First-principles data

DFT (LDA) run on SbTeS (P-1, No. 2) finished: calculated energy band gap = 0.0 eV
HISS run on Gd3ScO (Pm-3m), +1.2% biaxial strain in the (001) plane (remark: not the ground state) finished: calculated energy band gap = 0.0 eV
DFT (r2SCAN) run on Ra2YSbO6 (Fm-3m, No. 225) finished: E_f = -2.9 eV atom⁻¹
DFT (LDA) run on Mg3ScS4 (Cmmm, No. 65) finished: density of states N(E) averaged over approximately EF ± 0.2 eV = 0.361 states/eV per atom
mBEEF run on KAlSeTe (I212121, No. 24), uniaxially strained by +1.2% along [010] finished: energy relative to the unstrained structure = 0.574 meV per atom, uniaxial stress (tension positive) = 0.476 GPa
r2SCAN+D3(BJ)-ATM+SOC run on β-AuSe, uniaxially strained by +1% along [001] finished: energy relative to the unstrained structure = 0.193 meV per atom, uniaxial stress (tension positive) = 0.256 GPa
DFT-PBEsol run on B2CS (I-42d, No. 122) finished: directionally averaged hole effective mass (harmonic mean) = 0.335 m_e, Hill-averaged shear modulus GH = 218.0 GPa, polycrystalline Young's modulus (Hill) = 492.7 GPa, C11 = 461.4 GPa, C12 = 83.54 GPa
DFT (r2SCAN) run on Al4NP3 (P-4m2, No. 115) finished: atomic volume = 17 Å³ per atom
r2SCAN+rVV10 run on CdPb2As2 (R-3m, No. 166), keeping the CdSn2As2 lattice finished: density of states N(E) averaged over approximately EF ± 0.2 eV = 0.232 states/eV per atom
BLYP run on Ni2AuSn2 (P3m1, No. 156) finished: E_f = 0.0 eV atom⁻¹
DFT (r2SCAN) run on Zn4InGaO7 (P63/mmc, No. 194), (0001)-plane biaxial strain: +1.2% (remark: without LO-TO splitting) finished: ω_max(Γ) = 634 cm⁻¹
PET-MAD-S 1.6 (machine-learned potential) run on CaAgCuSi2 (I-4m2, No. 119), under an applied pressure of 4.5 GPa (remark: without LO-TO splitting) finished: ω_max(Γ) = 467 cm⁻¹
PET-OMat-S (machine-learned potential) run on MnRh2Al3 (P4/mmm, No. 123), keeping the MnCo2Al3 lattice (remark: without LO-TO splitting) finished: ω_max(Γ) = 433 cm⁻¹
MACE-MPA-0 (machine-learned potential) run on V2MoCr (Fm-3m), +0.75% uniaxial strain along [110] finished: atomic volume = 14 Å³ per atom
DFT (r2SCAN) run on Rb3AuI2 (Immm, No. 71) finished: atomic volume = 48 Å³ per atom
HISS run on In2Ge2Ga2TeSe5 (Amm2, No. 38) finished: atomic volume = 24 Å³ per atom
hybrid DFT (HSE06) run on MnCu2Ga (Fm-3m, No. 225) finished: magnetization M = 1.1 μ_B/atom
HSE06+D3(BJ) run on C6H4ClNO2 (P1), at 2 GPa finished: atomic volume = 10 Å³ per atom [measured: C6H4ClNO2 (P1) at ambient pressure: volume = 11.08 Å³/atom (90 K, diffraction)]
DFT (LDA) run on TiIr4Pt (F-43m) finished: density of states N(E) averaged over approximately EF ± 0.2 eV = 1.307 states/eV per atom
MACE-MPA-0 (machine-learned potential) run on HfCu4Au (F-43m) finished: E_f = -0.3 eV atom⁻¹
r2SCAN+D3(BJ) run on Tl2TeSeO6F2 (Pm, No. 6) finished: directionally averaged hole effective mass (harmonic mean) = 1.333 m_e, maximum zone-centre phonon frequency ω_max of the modelled cell = 819.1 cm⁻¹
DFT (r2SCAN) run on Ga4PSb3 (R3m, No. 160) finished: calculated energy band gap = 0.0 eV
TM run on Ba2La2O2SeS2 (C2/m, No. 12) (remark: doubtful) finished: directionally averaged hole effective mass (harmonic mean) = 2.009 m_e
r2SCAN+D3(BJ) run on BaInSi2Ge (Imm2, No. 44) finished: density of states N(E) averaged over approximately EF ± 0.2 eV = 0.325 states/eV per atom
DFT (r2SCAN) run on V (Im-3m, No. 229), +1.5% [111] uniaxial strain, lateral dimensions fixed finished: average nearest-neighbor distance ⟨dNN⟩ = 2.586 Å, minimum first-shell distance around V = 2.586 Å, distance from vanadium to the furthest atom in its first coordination sphere = 2.621 Å
PET-MAD-S 1.6 (machine-learned potential) run on AuCu4 (I4/mmm) (remark: doubtful: the cell is unstable against strain in DFT) finished: C11 = 124.0 GPa, C12 = 146.2 GPa, C13 = 132.6 GPa, C33 = 155.3 GPa, C44 = 83.11 GPa
DFT-PBEsol run on Ta5NbN6 (I4/mmm, No. 139) finished: atomic volume = 12 Å³ per atom
PBE0 run on Be2ZnSSe2 (Cmc21) finished: min. optical phonon freq. at Γ (imag. as negative) = 84.48 cm⁻¹
PET-OMAD-S (machine-learned potential) run on LuPtSi (Pnma, No. 62) finished: atomic volume = 17 Å³ per atom
hybrid DFT (HSE06) run on Sn3S5Te (P3m1, No. 156), keeping the Zr3S5Te lattice finished: density of states N(E) averaged over approximately EF ± 0.2 eV = 0.122 states/eV per atom
DFT (LDA) run on Li2HfBr6 (P-31m) finished: atomic volume = 24 Å³ per atom
hybrid DFT (HSE06) run on Pd2In3 (P-3m1, No. 164), uniaxially strained by +1% along [11-20] finished: min. optical phonon freq. at Γ (imag. as negative) = 87.17 cm⁻¹